Computed values

At the HISS level, a free-standing 2D crystal of Hf2TiSe4Te2 (space group C2/m, monoclinic) (thickness 1 layer) shows an ionization energy of 5.27 eV.

At the SOGGA level, a neutral In vacancy (site 2 of 4) in In6P5As (space group Pmm2) (24-atom cell) shows a calculated largest Eg near the Fermi energy of 0.304 eV and a calculated E_LUMO − E_HOMO of 0.000 eV.

According to DFT-HSE06, a (100) slab of MgMo2Si2 (space group P4/mbm, tetragonal) (6.6-Å-thick slab) (remark: doubtful: it includes the strain energy of another functional's geometry) has a surface formation energy of 2.80 J m-2.

According to DFT-r2SCAN, substitutional manganese on the zirconium site in Hf3Zr3IrSb2 (space group P31m, trigonal) (substitution level 1/9) has a substitution energy of 1.64 eV.

According to GAM, a neutral missing platinum atom (site 4 of 4) in Ta2Pt9Ni (space group P4/mmm, tetragonal) (pure-element reservoirs, 24-atom supercell) (remark: doubtful: it includes the strain energy of another functional's geometry) has a ΔEf of 2.32 eV.

According to DFT-PBEsol, AlSn11Ge16Te28 (space group Cm, monoclinic) has a unit-cell edge length a of 14.72 Å, a lattice parameter b of 8.527 Å and a unit cell dimension c of 25.41 Å.

According to PBEsol+SOC, EuGa2Al2 (space group I4/mmm, tetragonal) has a net magnetic moment μ of 1.38 Bohr magnetons per atom. Experimentally, EuGa2Al2 (I4/mmm) has a saturation moment per atom of 1.4 μB (tetragonal ordered BaAl4-type, Al on 4d and Ga on 4e, single crystal, 1.8 K, magnetisation isotherms up to 7 T).

According to PET-OMat-S (machine-learned potential), Hf5ZrP2As2 (space group Amm2) (remark: doubtful: it relaxed to a cell whose proportions differ from the given one's by over 8%) has a B0 of 127 GPa.

At the r2SCAN+D3(BJ) level, TaCl3Br (space group C2/m, monoclinic) shows a calculated energy band gap of 1.39 eV.

At the DFT-HSE06 level, a (11-20) slab of CaLa2Ir (space group R-3m, rhombohedral) (8.3-Å-thick slab) shows a density of states within about 0.2 eV of the Fermi energy of 0.850 states/eV per atom.

At the DFT-HSE06 level, a neutral missing hydrogen atom in CaMnAsH (space group P4/nmm, tetragonal) (supercell size: 32 atoms) shows a density of states within about 0.4 eV of the Fermi energy of 0.168 states/eV per atom, a spin polarisation of the electronic states near the Fermi level of -29.70 %, a total spin moment per cell of 38.27 Bohr magnetons and a largest on-site spin moment of 4.430 Bohr magnetons.

According to r2SCAN+D4, As substituting for N (next to 3 Ga and 1 In) in In4Ga3AlN8 (space group Cmm2) (1 in 16) has a calculated E_LUMO − E_HOMO of 0.115 eV.

According to DFT-HSE06, Sr2AuGe3 (space group Fmmm) has a density of states within about 0.4 eV of the Fermi energy of 0.166 states/eV per atom.

According to DFT (LDA), a (101) slab of CaTaGe (space group P4/nmm, tetragonal) (14.3-Å-thick slab) has a density of states within about 0.2 eV of the Fermi energy of 0.633 states/eV per atom.

At the rVV10 level, BiSbP2S2 (space group P1, triclinic) (remark: doubtful: the cell and its end members may not have kept one structure) shows an alloy formation enthalpy from the P1 parent compounds SbPS and BiPS of 3.695 meV atom⁻¹.

According to DFT-PBEsol, a (101) slab of Ti4MnIr (space group P4/mmm, tetragonal) (11.5-Å-thick slab) has a density of states within about 0.2 eV of the Fermi energy of 1.112 states/eV per atom and a largest on-site spin moment of 0.000 Bohr magnetons.

At the DFT-PBEsol level, Ge substituting for P (site 3 of 3) in In3Al2P3Sb2 (space group Cm) (1 in 9) shows a substitution energy of 1.26 eV.

According to PBEsol+DMFT, Fe6Ga (space group R-3m) has a largest screened d-shell local moment in the paramagnetic phase of 2.205 Bohr magnetons and an instantaneous d-shell moment (maximum over sites) of 2.554 Bohr magnetons.

According to r2SCAN+SOC, CaCu2As2 (space group P4/nmm, tetragonal) (remark: doubtful: it includes the strain energy of another functional's geometry) has a heat of formation of -0.58 eV atom⁻¹.

According to DFT-HSE06, ZnLaSn (space group I4/mmm) (remark: doubtful) has a density of states within about 0.4 eV of the Fermi energy of 0.436 states/eV per atom.

According to DFT (LDA), Sn2SiGe2 (space group P1, triclinic) (remark: doubtful: the average over energy may be far from the value at the Fermi level itself, and can even change the other way) has a density of states within about 0.4 eV of the Fermi energy of 0.069 states/eV per atom.

According to DFT (LDA), Zr6AlAs2 (space group P-62m, hexagonal) (remark: doubtful: it includes the strain energy of another functional's geometry) has a heat of formation of -0.76 eV atom⁻¹.

According to DFT-r2SCAN, substitutional cadmium on the silver site (site 4 of 6) in AuAg3In2 (space group P3m1, trigonal) (substitution level 1/24) has a density of states within about 0.4 eV of the Fermi energy of 0.317 states/eV per atom.

At the DFT-PBEsol level, substitutional zinc on the cadmium site in CdHg3Se4 (space group I-42m, tetragonal) (substitution level 1/4) shows a substitution energy of -0.11 eV.

According to DFT-PBEsol, a (100) thin film of CaNiCN (film thickness ~9 Å, plane indexed on the ordered lattice, Pb replacing the outermost Ca atoms) (remark: doubtful) has a density of states within about 0.2 eV of the Fermi energy of 0.300 states/eV per atom.

At the DFT-PBEsol level, a neutral missing aluminum atom (site 3 of 4) in In3GaAl4N8 (space group Pm, monoclinic) (supercell size: 32 atoms) (remark: doubtful: the moment doesn't fit the electron count, so bands are partly filled on this k-mesh) shows a total spin moment per cell of 2.333 Bohr magnetons and a largest on-site spin moment of 0.452 Bohr magnetons.

At the DFT-PBEsol level, substitutional indium on the scandium site (12-fold site) in Sc3AsTe (space group P21/m, monoclinic) (substitution level 1/18) shows a substitution energy of 0.78 eV.

According to TM, substitutional antimony on the selenium site in GaPSe4 (space group P-42c, tetragonal) (substitution level 1/32) (remark: doubtful: it includes the strain energy of another functional's geometry) has a substitution energy of 1.38 eV.

According to B3LYP, Ta substituting for Hf (next to 3 S and 3 Se) in Hf2SSe3 (space group P3m1) (1 in 8) (remark: doubtful) has a calculated largest Eg near the Fermi energy of 0.443 eV, a total spin moment per cell of 0.500 Bohr magnetons and a largest on-site spin moment of 0.228 Bohr magnetons. Measurements on undoped Hf2SSe3 (alloy, P-3m1) find a band gap of 1.35 eV (300 K, optical absorption edge).

At the DFT-HSE06 level, V4Rh4Co (space group I4/mmm, tetragonal) shows a density of states within about 0.2 eV of the Fermi energy of 0.617 states/eV per atom.

According to DFT-PBEsol, substitutional zinc on the iridium site in pyrite-type iridium oxide (substitution level 1/16) has a density of states within about 0.4 eV of the Fermi energy of 0.582 states/eV per atom.

At the DFT-r2SCAN level, substitutional gallium on the germanium site (3-fold site) in ZrGe2N4 (space group R3m, rhombohedral) (substitution level 1/8) shows a substitution energy of 0.46 eV.